First-principles data

Formula	Symmetry	Case	Theory	Remark	Result	expt.
rocksalt CaO	-	-	PBE0	-	electronic permittivity 3.32	electronic permittivity 3.33 (rocksalt)
CrSi	P2₁3	-	HSEsol	-	formation energy -0.08 eV per atom	formation enthalpy -60.4 kJ/mol (298 K)
wurtzite AlN	P6₃mc	geometry optimized with r2SCAN	HSE06	-	calculated least direct gap 5.60 eV	band gap 6.2 eV (2H, 300 K)
cubic Laves phase CeAl₂	-	-	SCAN	-	formation energy -0.51 eV per atom	formation enthalpy -42 kcal/mol, or -0.607 eV/atom (298 K)
K₂CuIn₃Se₆	C2/c	-	HSE06+D3	it relaxed far from the starting structure	calculated band gap 1.98 eV	-
BiCu3O2(SeO3)2Cl	Pmmn	-	PBE	-	formation energy -0.79 eV per atom	-
zincblende InP	-	-	r2SCAN	-	longitudinal speed of sound 4.90 km/s; Debye temperature 300 K	longitudinal speed of sound 4.99 km/s, Debye temperature 425 K (quoted as acoustic-phonon Debye temperature, approximate)
NaLiHSiB₃O₈	P2₁/c	-	rev-vdW-DF2	-	elastic constant C33 128 GPa; elastic constant C44 34.1 GPa; elastic constant C66 29.9 GPa	-
RhGa₃	P4₂/mnm	-	rev-vdW-DF2	-	formation energy -0.39 eV per atom	formation enthalpy -179.6 kJ/mol (powder, high-temperature direct synthesis calorimetry)
CaI₂	P3̄m1	-	PBE0	-	calculated band gap 5.73 eV	band gap 6.0 eV
Sr₃Cr₂O₈	R3̄m	-	r2SCAN+D4	-	volume 13.8 Å³ per atom	volume 13.89 Å³/atom (diffraction)
tetragonal LaC₂	I4/mmm	-	r2SCAN	-	formation energy -0.32 eV per atom	formation enthalpy -17 kcal/mol (298 K)